Calculated properties

HSE06+D3 run on Rb2Cu2TiS4 in P42/mcm finished: cell volume per atom = 22 A^3/atom [experiment: volume 22.95 Å³/atom (153 K, diffraction)]
rev-vdW-DF2 run on Mo3Ni2O8 in P63mc finished: local spin moment on Ni = 1.45 μ_B [experiment: ordered moment 1.47 μB (hexagonal, polar honeycomb M2Mo3O8 type, single crystal, for Ni, 2 K, single-crystal neutron diffraction)]
PBEsol, harmonic, on the crystal relaxed again in that run on InTe in Fm-3m (remark: without LO-TO splitting) finished: ω_max(Γ) = 89 1/cm
r2SCAN0 run on magnesite (MgCO3) in R-3c (remark: of the electrons alone, at long wavelengths) finished: refractive index n = 1.60, optical birefringence = 0.161 [experiment: refractive index 1.634 (calcite type, geometric mean of ordinary (twice) and extraordinary indices), size of the birefringence 0.208 (magnesite, single crystal)]
HSE06+D3 run on chalcopyrite silver thioaluminate finished: a = 5.669 Å, c = 10.213 Å [experiment: a = 5.69 Å (chalcopyrite, X-ray diffraction)]
HSE06 run on SrAl2O4 (strontium monoaluminate) in P21 finished: E_f = -3.2 eV per atom [experiment: formation enthalpy -2340.5 kJ/mol, or -3.4654 eV/atom (298 K)]
PBE run on alpha-alane (aluminum trihydride) finished: a = 4.490 Å, c = 11.843 Å [experiment: a = 4.449, c = 11.804 Å (α)]
rVV10 run on A15 V3Ga in Pm-3n finished: a = 4.799 Å [experiment: a = 4.816 Å (A15)]
HSE06, corrected for spin-orbit coupling run on LiBa4Ta3O12 in P63mc finished: theoretical minimum direct band gap = 4.66 eV
rVV10 run on half-Heusler MnNiSb finished: a = 5.949 Å [experiment: a = 5.915 Å (MgAgAs type)]
SCAN run on 1T-chromium ditelluride in P-3m1 finished: a = 3.828 Å, c = 6.217 Å [experiment: a = 3.796, c = 6.026 Å (1.6 K, neutron powder diffraction)]
HSE06 run on K2O2 (dipotassium peroxide) in Cmce finished: a = 6.729 Å, lattice constant b = 6.993 Å, c = 6.495 Å [experiment: a = 6.736, b = 7.001, c = 6.479 Å (diffraction, on the paper's own axes)]
revPBE run on cubic strontium dichloride (remark: of the electrons alone, at long wavelengths) finished: refractive index n = 1.67, optical birefringence = 0.000 [experiment: refractive index 1.65 (at 589 nm)]
r2SCANh run on scheelite strontium tungsten oxide in I41/a finished: static k value = 8 [experiment: static permittivity 7.9 (ceramic, microwave frequency)]
rVV10 run on B1 chromium(III) nitride (remark: the same as without the splitting, since it is a metal in rVV10) finished: highest Γ-point phonon frequency including LO-TO splitting = 521 1/cm
r2SCAN0 run on H3O6RbSe2 in P212121, on the r2SCAN structure finished: theoretical minimum direct band gap = 6.72 eV [experiment: optical gap 4.84 eV (single crystal, 293 K, optical absorption edge)]
r2SCAN+rVV10 run on ZrGeO4 in I41/a finished: elastic tensor component C33 = 334 GPa, elastic tensor component C44 = 82.3 GPa, elastic tensor component C66 = 107 GPa
HSE06+D3 run on chrysoberyl (beryllium aluminium oxide) (remark: of the electrons alone, at long wavelengths) finished: refractive index n = 1.72, optical birefringence = 0.00502 [experiment: refractive index 1.75 (chrysoberyl, gemstone, birefringent), size of the birefringence 0.009 (chrysoberyl, single crystal, natural gem)]
HSEsol run on TlSe-type thallium monosulfide finished: a = 7.748 Å, c = 6.792 Å [experiment: a = 7.77, c = 6.79 Å (TlSe type, polycrystal, X-ray diffraction)]
r2SCAN0 run on demicheleite-(Br) (bismuth thiobromide) finished: theoretical bandgap = 3.7 eV [experiment: band gap 1.95 eV (experimental value quoted from Springer Materials)]
PBEsol run on RbAuCl4 (rubidium tetrachloroaurate(III)) in C2/c finished: a = 12.276 Å, lattice constant b = 5.861 Å, c = 9.922 Å [experiment: b = 5.902 Å (crystal structure determination, on the paper's own axes)]
PBE run on Ba2ClCsS4Sn in P21/c finished: E_f = -1.6 eV per atom
PBE+D3 run on RbFeMo2O8 (rubidium iron molybdate) in P-3m1 (remark: D3 may have made this false) finished: cell volume per atom = 18 A^3/atom
r2SCAN+D4 run on In2Li2S6Si in Cc finished: E_f = -1.0 eV per atom